DFT (r2SCAN) gives Ru2PtNi (space group P4mm) a lattice parameter a of 2.678 Å, a length of lattice vector c of 7.391 Å, a mass per unit volume of 14.28 g/cm³ and an average nearest-neighbor distance of 2.603 Å.
DFT (r2SCAN) gives MgHgSi2P4 (space group I-4) a lattice parameter a of 5.669 Å, a length of lattice vector c of 10.42 Å, a mass per unit volume of 4.015 g/cm³ and an average nearest-neighbor distance of 2.325 Å.
DFT-PBEsol predicts that SnSiGe$_{2}$ (space group R3m) (biaxially strained by +3% in the (0001) plane) has a lattice parameter a of 4.238 Å, a length of lattice vector c of 19.99 Å, a mass per unit volume of 4.679 g/cm³, an average nearest-neighbor distance of 2.486 Å, a shortest Sn nearest-neighbour distance of 2.617 Å and a longest Sn–neighbour distance in the first coordination sphere of 2.653 Å.
hybrid DFT (HSE06) predicts that ZnGaAlS$_{2}$O$_{2}$ (space group C2) (biaxially strained by -2% in the (001) plane) has a lattice parameter a of 6.632 Å, a lattice constant b of 9.116 Å, a length of lattice vector c of 4.904 Å, a mass per unit volume of 3.790 g/cm³, an average nearest-neighbor distance of 1.945 Å and a shortest Al nearest-neighbour distance of 1.767 Å.
hybrid DFT (HSE06) gives GaAl3As3Sb (space group P3m1) (-1.2% biaxial strain in the (0001) plane) a lattice parameter a of 4.044 Å, a length of lattice vector c of 13.57 Å, a mass per unit volume of 4.298 g/cm³, an average nearest-neighbor distance of 2.480 Å, a shortest Sb nearest-neighbour distance of 2.570 Å and a longest Sb–neighbour distance in the first coordination sphere of 2.657 Å.
DFT (r2SCAN) predicts that L12 FePd$_{3}$ (space group Pm-3m) (5 GPa) has a lattice parameter a of 3.828 Å, a mass per unit volume of 11.10 g/cm³, an average nearest-neighbor distance of 2.707 Å, a shortest Pd nearest-neighbour distance of 2.707 Å, a longest Pd–neighbour distance in the first coordination sphere of 2.707 Å and a relative volume variation of -2.483 %. As measured, FePd3 (Pm-3m) at ambient pressure has a = 3.849 Å.
DFT (r2SCAN) gives La$_{3}$PAs$_{2}$ (space group Immm) a lattice parameter a of 4.353 Å, a lattice constant b of 6.160 Å, a length of lattice vector c of 13.06 Å, a mass per unit volume of 5.665 g/cm³ and an average nearest-neighbor distance of 3.064 Å.
DFT (r2SCAN) gives TiMoSi$_{2}$C$_{4}$ (space group P3m1) (8 GPa) a lattice parameter a of 3.126 Å, a length of lattice vector c of 10.65 Å, a mass per unit volume of 4.568 g/cm³, an average nearest-neighbor distance of 1.904 Å, a shortest Ti nearest-neighbour distance of 1.947 Å and a longest Ti–neighbour distance in the first coordination sphere of 2.102 Å.
r²SCAN+D3(BJ) gives As (space group Cmce) a lattice parameter a of 3.647 Å, a lattice constant b of 11.09 Å, a length of lattice vector c of 4.625 Å, a mass per unit volume of 5.319 g/cm³, an average nearest-neighbor distance of 2.469 Å and an average distance from As to its 3 nearest neighbors of 2.470 Å. Experiment gives it a = 3.65, b = 11, c = 4.47 Å (diffraction, on the paper's own axes) and a density of 5.577 g/cm³ (arsenolamprite, calculated from X-ray cell).
DFT (r2SCAN) predicts that VRu$_{2}$Zn (space group P4/mmm) (uniaxial strain ∥ [110]: -0.5%) has a lattice parameter a of 2.982 Å, a length of lattice vector c of 5.974 Å, a mass per unit volume of 9.958 g/cm³, an average nearest-neighbor distance of 2.565 Å, a shortest Zn nearest-neighbour distance of 2.607 Å and a longest Zn–neighbour distance in the first coordination sphere of 2.617 Å.
hybrid DFT (HSE06) predicts that BaAg2SiS2Te2 (space group C2) has a lattice parameter a of 9.896 Å, a lattice constant b of 8.392 Å, a length of lattice vector c of 7.161 Å, a mass per unit volume of 5.179 g/cm³, an average nearest-neighbor distance of 2.498 Å and a conventional-cell β of 130.9 deg.
DFT (r2SCAN) predicts that GaNbO$_{4}$ (space group C2/m) (biaxially strained by +0.75% in the (001) plane) has a lattice parameter a of 12.58 Å, a lattice constant b of 3.823 Å, a length of lattice vector c of 6.592 Å, a mass per unit volume of 4.992 g/cm³, an average nearest-neighbor distance of 1.888 Å and a shortest O nearest-neighbour distance of 1.795 Å. Experimentally, GaNbO4 (C2/m) has a = 12.66, b = 3.792, c = 6.615 Å (diffraction, on the paper's own axes).